Calculated properties

ordered Hf0.4Zr0.6Se2 [C2/m], [010] axis strained uniaxially by +0.75% | GGA-PBE | energy relative to the unstrained cell: 0.362 meV/atom | uniaxial stress, positive in tension: 0.722 GPa
ordered Ta0.5Nb0.5WC2 [P2/m], under biaxial strain of +0.5% in the (100) plane | r²SCAN | volume: 10.8 Å³/atom
Pb [Fm-3m] | GGA-PBE | volume: 31.8 Å³/atom [expt.: volume = 30.33 Å³/atom (diffraction)]
ReLa2O5 [I4/m] | PET-OMAD-S (machine-learned potential) | volume: 15.2 Å³/atom